First-principles data

## LaPd2Al3 [P6/mmm]
r2SCAN results
lattice parameter a: 5.495 Å
lattice parameter c: 4.258 Å
ρ: 6.453 g/cc
nearest-neighbor distance averaged over all atoms: 2.741 Å
measured: a = 5.508, c = 4.227 Å (diffraction)

## CaIn2SnO6 [R3], at 6 GPa
HSE06 results
lattice parameter a: 5.468 Å
lattice parameter c: 14.49 Å
ρ: 6.429 g/cc
nearest-neighbor distance averaged over all atoms: 2.085 Å
shortest Ca–neighbor distance in the first coordination shell: 2.226 Å
distance from Ca to its farthest first-shell neighbor: 2.408 Å

## Pt2CuZn [I4/mmm]
r2SCAN results
lattice parameter a: 3.974 Å
lattice parameter c: 6.987 Å
ρ: 15.63 g/cc
nearest-neighbor distance averaged over all atoms: 2.646 Å

## Sn5Ge4Si [Imm2], at 6 GPa
r2SCAN results
lattice parameter a: 4.181 Å
cell parameter along the b axis: 4.183 Å
lattice parameter c: 29.70 Å
ρ: 5.832 g/cc
nearest-neighbor distance averaged over all atoms: 2.538 Å
shortest Sn–neighbor distance in the first coordination shell: 2.568 Å

## Si2N2O [Cmc21], +4.5% biaxial strain parallel to (001)
r2SCAN results
lattice parameter a: 9.288 Å
cell parameter along the b axis: 5.749 Å
lattice parameter c: 4.775 Å
ρ: 2.610 g/cc
nearest-neighbor distance averaged over all atoms: 1.690 Å
shortest Si–neighbor distance in the first coordination shell: 1.662 Å
measured: Si2N2O (Cmc21): a = 8.891, b = 5.478, c = 4.83 Å (diffraction, on the paper's own axes); unstrained Si2N2O (Cmc21): density = 2.8 g/cm³ (theoretical (fully dense) density)

## Sn2GeSi [R3m], +3% biaxial strain in the (0001) plane
r2SCAN results
lattice parameter a: 4.420 Å
lattice parameter c: 20.77 Å
ρ: 4.794 g/cc
nearest-neighbor distance averaged over all atoms: 2.636 Å
shortest Si–neighbor distance in the first coordination shell: 2.612 Å
distance from Si to its farthest first-shell neighbor: 2.675 Å

## Z-phase TaCrN
r2SCAN results
lattice parameter a: 2.995 Å
lattice parameter c: 7.376 Å
ρ: 12.40 g/cc
nearest-neighbor distance averaged over all atoms: 2.102 Å
shortest Ta–neighbor distance in the first coordination shell: 2.148 Å
distance from Ta to its farthest first-shell neighbor: 2.316 Å

## In2Al3As3P2 [R3m], at 3 GPa
r2SCAN results
lattice parameter a: 4.029 Å
lattice parameter c: 49.28 Å
ρ: 4.295 g/cc
nearest-neighbor distance averaged over all atoms: 2.408 Å
shortest Al–neighbor distance in the first coordination shell: 2.330 Å
distance from Al to its farthest first-shell neighbor: 2.453 Å

## Hf2VPd2 [I4/mmm]
r2SCAN results
lattice parameter a: 3.419 Å
lattice parameter c: 15.09 Å
ρ: 11.69 g/cc
nearest-neighbor distance averaged over all atoms: 2.785 Å
average bond length from V to its 8 closest atoms: 2.920 Å
average bond length from Hf to its 8 closest atoms: 2.835 Å

## InGa2PSb2 [P3m1], at 2 GPa
r2SCAN results
lattice parameter a: 4.224 Å
lattice parameter c: 10.48 Å
ρ: 5.423 g/cc
nearest-neighbor distance averaged over all atoms: 2.524 Å
shortest Sb–neighbor distance in the first coordination shell: 2.606 Å
distance from Sb to its farthest first-shell neighbor: 2.773 Å

## Mg6AlSn [P4/mmm]
r2SCAN results
lattice parameter a: 4.400 Å
lattice parameter c: 8.806 Å
ρ: 2.839 g/cc
nearest-neighbor distance averaged over all atoms: 3.075 Å

## CuPN2 [I-42d], uniaxially strained by +1.5% along [110]
r2SCAN results
lattice parameter a: 4.492 Å
lattice parameter c: 7.617 Å
ρ: 5.296 g/cc
nearest-neighbor distance averaged over all atoms: 1.756 Å
shortest P–neighbor distance in the first coordination shell: 1.644 Å
distance from P to its farthest first-shell neighbor: 1.646 Å
measured: unstrained CuPN2 (I-42d): a = 4.503, c = 7.616 Å (powder X-ray diffraction)

## CuO [P42/mmc]
r2SCAN results
lattice parameter a: 2.895 Å
lattice parameter c: 5.122 Å
ρ: 6.153 g/cc
nearest-neighbor distance averaged over all atoms: 1.933 Å
shortest O–neighbor distance in the first coordination shell: 1.933 Å
distance from O to its farthest first-shell neighbor: 1.933 Å
measured: CuO (tenorite, C2/c): density = 6.4 g/cm³

## K2Zn2PAs [P-6m2]
r2SCAN results
lattice parameter a: 4.138 Å
lattice parameter c: 10.20 Å
ρ: 3.457 g/cc
nearest-neighbor distance averaged over all atoms: 2.750 Å

## NaBe4As3 [R-3m]
PBEsol results
lattice parameter a: 3.758 Å
lattice parameter c: 31.04 Å
ρ: 3.724 g/cc
nearest-neighbor distance averaged over all atoms: 2.315 Å

## B20 RuGe
r2SCAN results
lattice parameter a: 4.854 Å
ρ: 10.09 g/cc
nearest-neighbor distance averaged over all atoms: 2.448 Å
shortest Ge–neighbor distance in the first coordination shell: 2.448 Å
distance from Ge to its farthest first-shell neighbor: 3.020 Å
measured: a = 4.85 Å (cubic)

## InAl3PAs3 [P3m1]
r2SCAN results
lattice parameter a: 4.039 Å
lattice parameter c: 13.34 Å
ρ: 3.978 g/cc
nearest-neighbor distance averaged over all atoms: 2.467 Å

## In3AlP3As [Amm2]
r2SCAN results
lattice parameter a: 4.140 Å
cell parameter along the b axis: 8.256 Å
lattice parameter c: 11.69 Å
ρ: 4.482 g/cc
nearest-neighbor distance averaged over all atoms: 2.472 Å
shortest Al–neighbor distance in the first coordination shell: 2.392 Å

## YScGe2 [Amm2]
r2SCAN results
lattice parameter a: 3.868 Å
cell parameter along the b axis: 4.161 Å
lattice parameter c: 10.43 Å
ρ: 5.523 g/cc
nearest-neighbor distance averaged over all atoms: 2.758 Å

## Au2S [Pn-3m], uniaxially strained by +0.8% along [111]
HSE06 results
lattice parameter a: 5.306 Å
ρ: 9.473 g/cc
nearest-neighbor distance averaged over all atoms: 2.297 Å
shortest S–neighbor distance in the first coordination shell: 2.297 Å
distance from S to its farthest first-shell neighbor: 2.299 Å
average Poisson strain: -0.353 %
measured: unstrained Au2S (Pn-3m): a = 5.021 Å (diffraction); unstrained Au2S (cubic, Pn-3m): density = 11 g/cm³ (298 K)

## KLaS2 [R-3m], uniaxially strained by -1.5% along [1-100]
r2SCAN results
lattice parameter a: 4.247 Å
lattice parameter c: 22.05 Å
ρ: 3.469 g/cc
nearest-neighbor distance averaged over all atoms: 2.986 Å
shortest S–neighbor distance in the first coordination shell: 2.901 Å
distance from S to its farthest first-shell neighbor: 3.260 Å
measured: unstrained KLaS2 (α-NaFeO2 type, R-3m): a = 4.264 Å (X-ray diffraction)

## FeB-type TiSi [Pnma], -0.5% biaxial strain parallel to (001)
r2SCAN results
lattice parameter a: 6.471 Å
cell parameter along the b axis: 3.617 Å
lattice parameter c: 5.000 Å
ρ: 4.311 g/cc
nearest-neighbor distance averaged over all atoms: 2.473 Å
shortest Si–neighbor distance in the first coordination shell: 2.384 Å
measured: TiSi (Pnma): a = 6.55, b = 3.64, c = 4.99 Å (published cell of synthetic TiSi, on the paper's own axes); unstrained TiSi (orthorhombic, Pnma): density = 4.34 g/cm³ (printed as specific gravity)

## Co2Ni3Ag [P4/mmm]
r2SCAN results
lattice parameter a: 2.572 Å
lattice parameter c: 10.68 Å
ρ: 9.448 g/cc
nearest-neighbor distance averaged over all atoms: 2.452 Å
average bond length from Ag to its 12 closest atoms: 2.689 Å

## BaSbBi [Cmmm], at 4.5 GPa
r2SCAN results
lattice parameter a: 4.491 Å
cell parameter along the b axis: 18.16 Å
lattice parameter c: 4.820 Å
ρ: 7.908 g/cc
nearest-neighbor distance averaged over all atoms: 3.243 Å
mean distance d_avg of the 2 nearest atoms from the Bi site: 3.027 Å